Relaxed structures from a DFT study of Ca on Mo's site in MoTe2 (P63/mmc)

They can include metastable forms and reference structures, such as a clean host or a free molecule. Learned potentials proposed many of the starting structures, and made any amorphous part.

A periodic cell (CaMo17Te36, charge -1, net moment 1 μB), relaxed in HSE06 with forces of up to 0.11 eV/Å left:
54
Lattice="10.6266 0 0 5.3133 9.2029 0 0 0 14.1809" pbc="T T T"
Te 1.956 0.908 1.66
Te 8.695 0.93 1.681
Te 5.332 0.994 1.686
Te 10.627 4.318 1.665
Te 8.901 7.184 1.728
Te 12.38 7.194 1.678
Te 3.487 4.062 1.822
Te 7.101 4.077 1.812
Te 5.306 7.183 1.812
Mo 3.673 1.944 3.542
Mo 6.963 1.97 3.542
Ca 10.656 2.063 3.54
Mo 5.291 5.103 3.542
Mo 8.854 5.234 3.543
Mo 12.381 5.288 3.543
Mo 7.186 8.119 3.541
Mo 14.035 8.107 3.542
Mo 10.671 8.199 3.542
Te 3.487 4.062 5.263
Te 7.1 4.077 5.272
Te 5.307 7.183 5.273
Te 1.956 0.909 5.422
Te 8.696 0.93 5.402
Te 5.334 0.992 5.399
Te 10.627 4.315 5.42
Te 8.901 7.183 5.357
Te 12.381 7.193 5.407
Te 3.543 2.047 8.861
Te 7.082 2.047 8.861
Te 10.627 2.045 8.859
Te 5.311 5.112 8.854
Te 8.85 5.112 8.858
Te 12.399 5.112 8.859
Te 7.082 8.176 8.859
Te 10.624 8.181 8.863
Te 14.17 8.18 8.86
Mo 1.777 1.024 10.632
Mo 5.317 1.029 10.633
Mo 8.858 1.026 10.632
Mo 3.548 4.095 10.632
Mo 7.083 4.096 10.632
Mo 10.629 4.098 10.632
Mo 5.316 7.156 10.632
Mo 8.855 7.158 10.632
Mo 12.403 7.161 10.631
Te 3.542 2.046 12.405
Te 7.084 2.046 12.405
Te 10.627 2.045 12.405
Te 5.311 5.111 12.409
Te 8.85 5.112 12.405
Te 12.4 5.113 12.402
Te 7.082 8.175 12.405
Te 10.625 8.178 12.4
Te 14.169 8.178 12.403

A periodic cell (CaMo17Te36), relaxed in DD-RSH-CAM:
54
Lattice="10.6266 0 0 5.3133 9.2029 0 0 0 14.1809" pbc="T T T"
Te 1.984 0.872 1.675
Te 8.715 0.939 1.674
Te 5.349 1.001 1.702
Te 10.608 4.361 1.681
Te 8.915 7.189 1.658
Te 12.393 7.209 1.701
Te 3.486 4.058 1.848
Te 7.112 4.088 1.798
Te 5.324 7.176 1.794
Ca 10.657 2.068 3.534
Mo 5.332 5.119 3.549
Mo 12.35 5.299 3.549
Mo 7.228 8.031 3.541
Mo 14.098 8.124 3.546
Mo 10.645 8.193 3.549
Mo 3.674 1.908 3.553
Mo 7.002 2.003 3.551
Mo 8.798 5.314 3.552
Te 3.488 4.059 5.252
Te 7.112 4.087 5.301
Te 5.328 7.179 5.298
Te 1.979 0.875 5.405
Te 8.726 0.944 5.413
Te 5.353 0.996 5.397
Te 10.605 4.351 5.413
Te 8.91 7.195 5.438
Te 12.397 7.205 5.396
Te 3.556 2.052 8.857
Te 7.096 2.055 8.86
Te 10.641 2.053 8.857
Te 5.32 5.117 8.852
Te 8.862 5.12 8.859
Te 12.412 5.12 8.855
Te 7.094 8.185 8.863
Te 10.641 8.19 8.863
Te 14.183 8.187 8.858
Mo 1.79 1.033 10.635
Mo 5.33 1.038 10.633
Mo 8.874 1.035 10.633
Mo 3.558 4.101 10.632
Mo 7.093 4.103 10.633
Mo 10.643 4.105 10.632
Mo 5.327 7.161 10.632
Mo 8.87 7.168 10.633
Mo 12.418 7.167 10.633
Te 3.556 2.053 12.41
Te 7.097 2.054 12.407
Te 10.64 2.054 12.41
Te 5.32 5.116 12.413
Te 8.863 5.119 12.403
Te 12.412 5.121 12.408
Te 7.093 8.182 12.407
Te 10.642 8.187 12.402
Te 14.183 8.185 12.406

A periodic cell (CaMo17Te36, charge -1, net moment 1 μB), relaxed in DD-RSH-CAM:
54
Lattice="10.6266 0 0 5.3133 9.2029 0 0 0 14.1809" pbc="T T T"
Te 8.707 0.936 1.649
Te 1.938 0.914 1.654
Te 5.323 0.999 1.713
Te 10.616 4.303 1.656
Te 8.889 7.182 1.703
Te 12.38 7.185 1.709
Te 3.504 4.07 1.815
Te 7.111 4.081 1.803
Te 5.316 7.186 1.808
Mo 3.627 1.956 3.542
Mo 7.003 1.981 3.54
Ca 10.632 2.053 3.541
Mo 5.311 5.109 3.542
Mo 8.863 5.239 3.542
Mo 12.365 5.235 3.542
Mo 7.198 8.125 3.542
Mo 14.067 8.14 3.544
Mo 10.633 8.183 3.542
Te 3.504 4.069 5.269
Te 7.111 4.08 5.279
Te 5.318 7.186 5.278
Te 1.94 0.912 5.428
Te 8.708 0.936 5.434
Te 5.326 0.997 5.371
Te 10.616 4.299 5.429
Te 8.891 7.179 5.381
Te 12.38 7.181 5.376
Te 3.543 2.046 8.856
Te 7.082 2.046 8.857
Te 10.627 2.045 8.857
Te 5.311 5.112 8.852
Te 8.852 5.113 8.855
Te 12.399 5.113 8.854
Te 7.082 8.178 8.857
Te 10.625 8.18 8.859
Te 14.169 8.18 8.855
Mo 1.779 1.024 10.633
Mo 5.316 1.028 10.633
Mo 8.857 1.025 10.632
Mo 3.547 4.094 10.632
Mo 7.084 4.095 10.632
Mo 10.63 4.099 10.632
Mo 5.316 7.158 10.632
Mo 8.856 7.16 10.632
Mo 12.403 7.16 10.632
Te 3.543 2.046 12.41
Te 7.084 2.046 12.409
Te 10.627 2.046 12.407
Te 5.312 5.111 12.412
Te 8.852 5.112 12.407
Te 12.399 5.113 12.408
Te 7.083 8.177 12.409
Te 10.626 8.179 12.405
Te 14.169 8.178 12.408

A periodic cell (CaMo17Te36, charge -2), relaxed in DD-RSH-CAM:
54
Lattice="10.6266 0 0 5.3133 9.2029 0 0 0 14.1809" pbc="T T T"
Te 10.615 4.308 1.643
Te 1.944 0.918 1.657
Te 8.72 0.94 1.662
Te 5.338 0.99 1.683
Te 8.891 7.178 1.703
Te 12.382 7.193 1.697
Te 3.486 4.058 1.847
Te 7.102 4.074 1.804
Te 5.311 7.187 1.807
Mo 3.668 1.903 3.542
Mo 6.986 1.974 3.541
Ca 10.645 2.084 3.541
Mo 5.313 5.121 3.542
Mo 8.843 5.248 3.542
Mo 12.337 5.278 3.542
Mo 7.203 8.117 3.541
Mo 14.063 8.138 3.543
Mo 10.646 8.189 3.542
Te 3.486 4.058 5.237
Te 7.102 4.074 5.278
Te 5.313 7.187 5.277
Te 1.944 0.918 5.423
Te 8.721 0.94 5.421
Te 5.339 0.987 5.401
Te 10.614 4.305 5.441
Te 8.891 7.177 5.38
Te 12.382 7.19 5.387
Te 5.31 5.112 8.849
Te 3.544 2.046 8.855
Te 7.083 2.046 8.856
Te 10.628 2.045 8.856
Te 8.851 5.111 8.854
Te 12.399 5.112 8.852
Te 7.082 8.176 8.854
Te 10.624 8.181 8.859
Te 14.169 8.181 8.852
Mo 1.78 1.022 10.632
Mo 5.317 1.029 10.634
Mo 8.857 1.025 10.632
Mo 3.547 4.094 10.633
Mo 7.083 4.095 10.632
Mo 10.629 4.099 10.633
Mo 5.315 7.157 10.632
Mo 8.854 7.157 10.632
Mo 12.404 7.159 10.632
Te 3.542 2.045 12.413
Te 7.086 2.046 12.412
Te 10.628 2.045 12.409
Te 5.311 5.111 12.416
Te 8.851 5.111 12.41
Te 12.4 5.112 12.41
Te 7.082 8.175 12.411
Te 10.625 8.176 12.406
Te 14.169 8.178 12.409

A periodic cell (CaMo17Te36, charge -3, net moment 1 μB), relaxed in DD-RSH-CAM with forces of up to 0.11 eV/Å left:
54
Lattice="10.6266 0 0 5.3133 9.2029 0 0 0 14.1809" pbc="T T T"
Te 1.927 0.917 1.634
Te 10.614 4.306 1.645
Te 5.324 0.994 1.687
Te 8.724 0.952 1.672
Te 8.885 7.193 1.709
Te 12.379 7.196 1.697
Te 3.487 4.059 1.85
Te 7.122 4.071 1.817
Te 5.312 7.173 1.805
Mo 3.654 1.905 3.543
Mo 6.986 1.952 3.54
Ca 10.673 2.073 3.541
Mo 5.331 5.107 3.542
Mo 8.866 5.261 3.542
Mo 12.341 5.279 3.541
Mo 7.184 8.11 3.542
Mo 14.07 8.127 3.544
Mo 10.639 8.206 3.542
Te 3.487 4.059 5.234
Te 7.123 4.069 5.264
Te 5.313 7.173 5.283
Te 1.928 0.917 5.448
Te 5.327 0.992 5.397
Te 8.724 0.951 5.411
Te 10.613 4.303 5.44
Te 8.886 7.191 5.375
Te 12.379 7.193 5.388
Te 5.311 5.111 8.844
Te 12.399 5.112 8.848
Te 7.08 8.176 8.85
Te 14.169 8.181 8.849
Te 3.543 2.046 8.851
Te 7.082 2.045 8.853
Te 10.628 2.047 8.854
Te 8.85 5.112 8.85
Te 10.622 8.181 8.855
Mo 1.779 1.022 10.631
Mo 5.315 1.029 10.634
Mo 8.858 1.026 10.632
Mo 3.547 4.095 10.632
Mo 7.082 4.095 10.633
Mo 10.629 4.102 10.633
Mo 5.316 7.154 10.632
Mo 8.852 7.158 10.632
Mo 12.403 7.159 10.63
Te 3.541 2.046 12.416
Te 7.085 2.043 12.416
Te 10.628 2.046 12.411
Te 5.311 5.11 12.42
Te 8.849 5.112 12.414
Te 12.4 5.114 12.413
Te 7.08 8.176 12.414
Te 10.625 8.176 12.41
Te 14.168 8.178 12.411

A periodic cell (CaMo17Te36, charge -4), relaxed in DD-RSH-CAM:
54
Lattice="10.6266 0 0 5.3133 9.2029 0 0 0 14.1809" pbc="T T T"
Te 1.923 0.915 1.653
Te 8.71 0.925 1.657
Te 5.324 0.987 1.715
Te 10.623 4.262 1.653
Te 12.384 7.169 1.722
Te 3.5 4.051 1.836
Te 7.104 4.066 1.808
Te 5.312 7.165 1.812
Te 8.874 7.157 1.758
Mo 3.63 1.931 3.546
Mo 6.989 1.981 3.542
Ca 10.629 2.031 3.545
Mo 5.313 5.098 3.545
Mo 8.866 5.178 3.544
Mo 12.353 5.221 3.544
Mo 7.154 8.131 3.546
Mo 14.083 8.107 3.549
Mo 10.642 8.178 3.545
Te 3.498 4.053 5.254
Te 7.106 4.064 5.276
Te 5.314 7.163 5.285
Te 8.875 7.156 5.332
Te 1.927 0.914 5.437
Te 8.711 0.924 5.434
Te 5.327 0.986 5.374
Te 10.622 4.258 5.436
Te 12.383 7.165 5.37
Te 5.311 5.099 8.842
Te 12.398 5.098 8.85
Te 7.08 8.159 8.849
Te 14.169 8.167 8.848
Te 3.543 2.032 8.852
Te 7.082 2.03 8.855
Te 10.627 2.033 8.857
Te 8.85 5.098 8.851
Te 10.622 8.167 8.855
Mo 1.781 1.005 10.633
Mo 5.314 1.016 10.639
Mo 8.856 1.01 10.636
Mo 3.549 4.081 10.636
Mo 7.08 4.082 10.635
Mo 10.627 4.09 10.639
Mo 5.315 7.139 10.636
Mo 8.85 7.142 10.636
Mo 12.404 7.143 10.633
Te 3.54 2.031 12.422
Te 7.085 2.031 12.423
Te 10.628 2.031 12.415
Te 5.312 5.096 12.43
Te 8.847 5.098 12.422
Te 12.4 5.099 12.419
Te 7.081 8.162 12.421
Te 10.624 8.162 12.416
Te 14.167 8.165 12.417

A periodic cell (CaMo17Te36, charge -4, net moment 2 μB), relaxed in DD-RSH-CAM with forces of up to 0.12 eV/Å left:
54
Lattice="10.6266 0 0 5.3133 9.2029 0 0 0 14.1809" pbc="T T T"
Te 1.912 0.906 1.644
Te 8.717 0.935 1.671
Te 5.314 0.972 1.689
Te 10.61 4.284 1.659
Te 8.878 7.186 1.71
Te 12.38 7.177 1.704
Te 3.492 4.042 1.848
Te 7.128 4.047 1.827
Te 5.309 7.151 1.805
Mo 3.65 1.892 3.545
Mo 6.979 1.918 3.544
Ca 10.653 2.046 3.545
Mo 5.328 5.088 3.545
Mo 8.873 5.259 3.545
Mo 12.345 5.258 3.545
Mo 7.174 8.095 3.546
Mo 14.071 8.114 3.546
Mo 10.633 8.187 3.545
Te 3.491 4.043 5.242
Te 7.128 4.046 5.261
Te 5.309 7.151 5.287
Te 1.913 0.906 5.446
Te 8.717 0.933 5.419
Te 5.316 0.971 5.401
Te 10.61 4.282 5.432
Te 8.88 7.184 5.38
Te 12.38 7.175 5.386
Te 3.542 2.036 8.861
Te 7.088 2.029 8.864
Te 10.625 2.038 8.865
Te 5.311 5.098 8.855
Te 8.848 5.093 8.852
Te 12.398 5.095 8.862
Te 7.079 8.158 8.871
Te 10.618 8.169 8.872
Te 14.166 8.166 8.855
Mo 1.773 1.016 10.636
Mo 5.322 1.028 10.637
Mo 8.863 1.006 10.636
Mo 3.548 4.085 10.635
Mo 7.084 4.079 10.636
Mo 10.624 4.092 10.637
Mo 5.298 7.139 10.636
Mo 8.857 7.12 10.636
Mo 12.404 7.141 10.634
Te 3.541 2.035 12.412
Te 7.089 2.027 12.411
Te 10.625 2.036 12.408
Te 5.311 5.096 12.417
Te 8.847 5.093 12.42
Te 12.4 5.096 12.408
Te 7.079 8.158 12.4
Te 10.62 8.165 12.4
Te 14.165 8.163 12.414

A periodic cell (CaMo17Te36), relaxed in DD-RSH-CAM with forces of up to 0.14 eV/Å left:
54
Lattice="10.6266 0 0 5.3133 9.2029 0 0 0 14.1809" pbc="T T T"
Te 8.9 7.189 1.641
Te 1.95 0.879 1.659
Te 8.712 0.939 1.668
Te 5.32 0.996 1.709
Te 10.589 4.331 1.658
Te 12.374 7.183 1.708
Te 3.498 4.066 1.828
Te 7.118 4.088 1.799
Te 5.328 7.192 1.806
Mo 3.626 1.94 3.543
Mo 6.991 1.982 3.542
Ca 10.66 2.07 3.541
Mo 5.328 5.118 3.543
Mo 12.347 5.236 3.544
Mo 8.821 5.317 3.543
Mo 7.249 8.054 3.544
Mo 14.064 8.131 3.543
Mo 10.611 8.175 3.543
Te 3.499 4.065 5.258
Te 7.119 4.086 5.285
Te 5.328 7.191 5.282
Te 1.951 0.876 5.424
Te 8.714 0.939 5.415
Te 5.322 0.994 5.377
Te 10.591 4.324 5.429
Te 8.903 7.184 5.445
Te 12.375 7.181 5.378
Te 3.542 2.045 8.857
Te 7.082 2.045 8.857
Te 10.628 2.045 8.856
Te 5.309 5.111 8.851
Te 8.849 5.113 8.858
Te 12.399 5.112 8.855
Te 7.081 8.176 8.86
Te 10.626 8.181 8.86
Te 14.169 8.18 8.856
Mo 1.778 1.026 10.632
Mo 5.316 1.029 10.632
Mo 8.86 1.027 10.631
Mo 3.547 4.094 10.631
Mo 7.081 4.096 10.63
Mo 10.63 4.097 10.63
Mo 5.315 7.155 10.632
Mo 8.857 7.16 10.631
Mo 12.404 7.16 10.63
Te 3.542 2.046 12.408
Te 7.083 2.046 12.406
Te 10.627 2.046 12.407
Te 5.309 5.109 12.411
Te 8.85 5.112 12.402
Te 12.398 5.112 12.405
Te 7.082 8.175 12.404
Te 10.627 8.18 12.403
Te 14.168 8.178 12.405

A periodic cell (CaMo17Te36, charge -1, net moment 1 μB), relaxed in DD-RSH-CAM with forces of up to 0.11 eV/Å left:
54
Lattice="10.6266 0 0 5.3133 9.2029 0 0 0 14.1809" pbc="T T T"
Te 1.955 0.909 1.647
Te 8.698 0.932 1.672
Te 5.333 0.994 1.679
Te 10.628 4.319 1.653
Te 8.901 7.184 1.724
Te 12.38 7.195 1.671
Te 3.486 4.062 1.818
Te 7.101 4.076 1.808
Te 5.304 7.184 1.808
Mo 3.672 1.942 3.542
Mo 6.966 1.966 3.542
Ca 10.66 2.065 3.54
Mo 5.291 5.103 3.542
Mo 8.856 5.231 3.543
Mo 12.379 5.289 3.543
Mo 7.186 8.121 3.541
Mo 14.032 8.111 3.542
Mo 10.672 8.199 3.542
Te 3.487 4.062 5.267
Te 7.1 4.075 5.276
Te 5.305 7.184 5.277
Te 1.955 0.909 5.434
Te 8.699 0.932 5.411
Te 5.334 0.992 5.406
Te 10.628 4.315 5.432
Te 8.901 7.182 5.361
Te 12.382 7.193 5.414
Te 5.311 5.112 8.849
Te 3.543 2.046 8.857
Te 7.082 2.046 8.857
Te 10.626 2.045 8.855
Te 8.85 5.112 8.854
Te 12.399 5.112 8.855
Te 7.081 8.176 8.855
Te 10.623 8.181 8.86
Te 14.17 8.18 8.856
Mo 1.777 1.024 10.632
Mo 5.317 1.03 10.633
Mo 8.858 1.026 10.632
Mo 3.548 4.095 10.632
Mo 7.083 4.096 10.632
Mo 10.629 4.098 10.632
Mo 5.316 7.156 10.632
Mo 8.854 7.158 10.632
Mo 12.404 7.16 10.631
Te 3.542 2.046 12.409
Te 7.084 2.046 12.409
Te 10.626 2.045 12.409
Te 5.311 5.111 12.414
Te 8.85 5.111 12.409
Te 12.4 5.113 12.406
Te 7.082 8.175 12.409
Te 10.625 8.177 12.404
Te 14.169 8.178 12.407
